Computed values

## C6H4ClNO2 (P1), at 2 GPa
LDA results
cell volume per atom: 9.1 Å³/atom
experiment: C6H4ClNO2 (P1) at ambient pressure: volume = 11.08 Å³/atom (90 K, diffraction)